Calculated properties

M06-SX run on Pb3CdSSe3 [#44], +2% strain along [100], no Poisson relaxation finished: calculated smallest direct gap = 1.744 eV
M06-SX run on SrMoS4 [#141], +1.5% (001) biaxial strain finished: calculated smallest direct gap = 2.207 eV
GAM run on C12H4F4Cl2Se2 [P-1], -1.5% uniaxial strain along [010] finished: calculated smallest direct gap = 1.637 eV
HSE06 run on Lu3O4Br [#123] finished: calculated smallest direct gap = 3.095 eV
PBEsol run on Sn4PbCdSe6 [C2/m] (remark: doubtful: the gap is so narrow that the bands may be crossed or inverted) finished: calculated smallest direct gap = 0.195 eV
vdW-DF3-opt1 run on C5H4N2O3Te2 [#2] finished: calculated smallest direct gap = 1.719 eV
HSE06 run on Y6ScGaN8 [#10] finished: calculated smallest direct gap = 1.321 eV
r²SCANh run on silicon dioxide [#1] finished: calculated smallest direct gap = 7.363 eV; vs measured: SiO2 (P42/mnm): optical gap = 8.75 eV (single crystal, 290 K, optical absorption threshold)
HSE06 run on Mg2Hg2ZnTe5 [I-4m2] finished: calculated smallest direct gap = 1.294 eV
GW (G₀W₀@r²SCAN) run on calcium orthoplumbate [#139] finished: calculated smallest direct gap = 3.208 eV
HSE06 run on InAlS2 [#62] finished: calculated smallest direct gap = 1.720 eV
DD-r²SCANH run on diarsenic trisulfide [#11] finished: calculated smallest direct gap = 1.286 eV; vs measured: As2S3 (phase not stated): smallest direct gap = 2.9 eV (single crystal, 10 K, strong direct-transition edge, optical absorption)
HSE06 run on Pb2MgSbBi [#36] (remark: doubtful: the gap is so narrow that the bands may be crossed or inverted) finished: calculated smallest direct gap = 0.521 eV
HSEsol run on SrZrIrAl [#216] finished: calculated smallest direct gap = 1.549 eV, hole mass (harmonic mean over directions) = 0.330 m_e
PBEsol run on ScAl6BN8 [P3m1] finished: calculated smallest direct gap = 3.005 eV
HSE06+D3 run on C16H8F6O6S2 [#2], at 3 GPa finished: calculated smallest direct gap = 2.483 eV